Calculated properties

| Formula | Space group | Case | Functional | Remark | Result | measured |
|---|---|---|---|---|---|---|
| NiZnAl2 | P21/m | (100) surface, 18.6 Å film | BLYP | - | mean density of states in a window of roughly ±0.2 eV centred on E$_{F}$ 0.385 states/eV per atom | - |
| Na$_{6}$Sn$_{2}$Zn(010) | C2/m, no. 12 | film thickness 8.1 Å | LDA | - | mean density of states in a window of roughly ±0.2 eV centred on E$_{F}$ 0.401 states/eV per atom | - |
| Cu$_{2}$Sb$_{2}$Sr(100) | P4/nmm, no. 129 | film thickness 6.8 Å | r²SCAN | - | mean density of states in a window of roughly ±0.2 eV centred on E$_{F}$ 0.362 states/eV per atom | - |
| MoRuSi(110) | F-43m, no. 216 | film thickness 6.1 Å | PBEsol | - | mean density of states in a window of roughly ±0.2 eV centred on E$_{F}$ 0.946 states/eV per atom | - |
| Ge$_{4}$NbTi(110) | F222, no. 22 | film thickness 8.6 Å | PBE | - | mean density of states in a window of roughly ±0.2 eV centred on E$_{F}$ 0.665 states/eV per atom | - |
| Ag | R-3m | (11-20) surface, 4.3 Å film | LDA | - | mean density of states in a window of roughly ±0.2 eV centred on E$_{F}$ 0.246 states/eV per atom | - |
| Al$_{3}$Nb | - | (100) surface slab, approximately 8 Å thick, with Ni on the outermost Al sites | PBEsol | - | mean density of states in a window of roughly ±0.2 eV centred on E$_{F}$ 1.043 states/eV per atom | - |
| IrPdGe | P4/nmm | (100) surface, 3.8 Å film | PBEsol | - | mean density of states in a window of roughly ±0.2 eV centred on E$_{F}$ 0.906 states/eV per atom | - |
| H$_{2}$Ti | - | (101) surface slab, approximately 8 Å thick, with Cl on the outermost H sites | revPBE | - | mean density of states in a window of roughly ±0.2 eV centred on E$_{F}$ 0.401 states/eV per atom | - |
| AuGaSc | P6$_{3}$mc, no. 186 | - | PBE | - | mean density of states in a window of roughly ±0.2 eV centred on E$_{F}$ 0.686 states/eV per atom | - |
| Pb$_{2}$Rh(101) | I4/mcm, no. 140 | film thickness 6.6 Å | PBEsol | - | mean density of states in a window of roughly ±0.2 eV centred on E$_{F}$ 0.565 states/eV per atom | - |
| CoFe$_{2}$Mn(110) | P4mm, no. 99 | film thickness 3.9 Å | LDA | - | mean density of states in a window of roughly ±0.2 eV centred on E$_{F}$ 1.084 states/eV per atom; spin polarization around the Fermi energy -57.15 %; maximum local spin moment 3.855 μ_B | - |
| As$_{2}$CdSn | R-3m, no. 166 | - | PBEsol | - | mean density of states in a window of roughly ±0.2 eV centred on E$_{F}$ 0.545 states/eV per atom; average electron speed at the Fermi level 8.030 10⁵ m/s | - |
| Si$_{2}$VY | Pmc2$_{1}$, no. 26 | - | PBE | doubtful | mean density of states in a window of roughly ±0.2 eV centred on E$_{F}$ 0.415 states/eV per atom | - |
| fcc Ni(111) | - | film thickness 12.2 Å | WC | - | mean density of states in a window of roughly ±0.2 eV centred on E$_{F}$ 1.797 states/eV per atom; spin polarization around the Fermi energy -80.37 %; maximum local spin moment 0.720 μ_B | - |
| BiClNb | P3m1, no. 156 | 2D form, 1 ML | r²SCAN | - | mean density of states in a window of roughly ±0.2 eV centred on E$_{F}$ 0.506 states/eV per atom | - |
| C11b Si$_{2}$W(001) | - | film thickness 7.8 Å | r2SCAN+SOC | - | mean density of states in a window of roughly ±0.2 eV centred on E$_{F}$ 0.474 states/eV per atom | - |
| ZrTaC2 | P4/mmm | (110) surface, 6.9 Å film | PBE | - | mean density of states in a window of roughly ±0.2 eV centred on E$_{F}$ 0.289 states/eV per atom | - |
| CuGaTe2 | R-3m | - | PBE | - | mean density of states in a window of roughly ±0.2 eV centred on E$_{F}$ 0.611 states/eV per atom; average electron speed at the Fermi level 6.938 10⁵ m/s | - |
| AuPdSn2 | - | (11-20) film, about 8 Å thick, with Ag for the outermost Sn | PBE | doubtful | mean density of states in a window of roughly ±0.2 eV centred on E$_{F}$ 0.383 states/eV per atom | - |
| ordered Ta$_{0.5}$Nb$_{0.5}$C | - | (10-10) surface slab, film thickness ~8 Å | PBE | - | mean density of states in a window of roughly ±0.2 eV centred on E$_{F}$ 0.378 states/eV per atom | - |
| delta-NTi(001) | - | film thickness 19.1 Å | PBEsol | - | mean density of states in a window of roughly ±0.2 eV centred on E$_{F}$ 0.414 states/eV per atom | - |
| ordered Zr$_{0.5}$Ti$_{0.5}$Ge(010) | Amm2, no. 38 | film thickness 7.7 Å | PBEsol | - | mean density of states in a window of roughly ±0.2 eV centred on E$_{F}$ 0.798 states/eV per atom | - |
| Fe$_{2}$Ni(0001) | P-3m1, no. 164 | film thickness 12.1 Å | revPBE | - | mean density of states in a window of roughly ±0.2 eV centred on E$_{F}$ 1.149 states/eV per atom; spin polarization around the Fermi energy -72.57 %; maximum local spin moment 3.006 μ_B | - |
| ZrNiSi2 | Pmn21 | (100) surface, 7.7 Å film | LDA | - | mean density of states in a window of roughly ±0.2 eV centred on E$_{F}$ 0.343 states/eV per atom | - |
| NiPt | P-6m2, no. 187 | - | PBE | - | mean density of states in a window of roughly ±0.2 eV centred on E$_{F}$ 1.774 states/eV per atom; average electron speed at the Fermi level 2.457 10⁵ m/s; spin polarization around the Fermi energy -75.32 %; maximum local spin moment 0.812 μ_B | Ni0.5Pt0.5 (alloy, Fm-3m): ordered moment 0.28 μB (for Ni, magnetic diffuse neutron scattering) |
| Co | - | (0001) film, about 10 Å thick, with Cu for the outermost Co | LDA | - | mean density of states in a window of roughly ±0.2 eV centred on E$_{F}$ 0.868 states/eV per atom; spin polarization around the Fermi energy -53.44 %; maximum local spin moment 1.526 μ_B | - |
| HfS$_{2}$Se$_{2}$Ti | P2/m, no. 10 | 2D form, 1 ML | PBE | doubtful | mean density of states in a window of roughly ±0.2 eV centred on E$_{F}$ 0.112 states/eV per atom | - |
| AuPdSn$_{8}$(010) | C222, no. 21 | film thickness 5.8 Å | PBEsol | doubtful | mean density of states in a window of roughly ±0.2 eV centred on E$_{F}$ 0.208 states/eV per atom | - |
| rutile-type MoO$_{2}$ | - | - | PBEsol | - | mean density of states in a window of roughly ±0.2 eV centred on E$_{F}$ 0.318 states/eV per atom | - |
| NbVC | P3m1 | (11-20) surface, 4.5 Å film | LDA | - | mean density of states in a window of roughly ±0.2 eV centred on E$_{F}$ 0.906 states/eV per atom | - |
| orthorhombic PtSi(001) | Pnma, no. 62 | film thickness 6.0 Å | PBE | - | mean density of states in a window of roughly ±0.2 eV centred on E$_{F}$ 0.520 states/eV per atom | - |